compound	space group	case	experiment	theory	result
Zr3Se4Te2	P3m1	-	-	rVV10	cell volume per atom 27.8 A^3/atom
B2AsSb	#115	-2.25% uniaxial strain parallel to [001]	-	r²SCAN	average Poisson strain 0.517 %
W2Pt3	#139	-	-	HSE	minimum optical phonon frequency ω_min at the Γ point (imaginary modes negative) 61.82 cm^-1
Ag2In2SeS3	C2	+1% biaxial strain in the (001) plane	-	HSE	lattice parameter a 13.05 angstrom; lattice parameter b 6.005 angstrom; cell parameter along the c axis 5.937 angstrom; density ρ 4.987 g/cm^3; mean nearest-neighbour distance 2.522 angstrom; minimum distance from S to its nearest neighbors 2.487 angstrom
La2O2BrI	P4mm	-	-	DFT-LDA	calculated bandgap energy 3.14 eV
YSeF (yttrium fluoroselenide)	#187	-	YSeF (Pnma): volume = 21.28 Å³/atom (diffraction)	WC	cell volume per atom 17.7 A^3/atom
RbGeAs	#156	-	-	GGA-PBEsol	E_form -0.28 eV/atom
RbCl2F	#123	-	-	HSE	calculated minimum vertical band gap 4.223 eV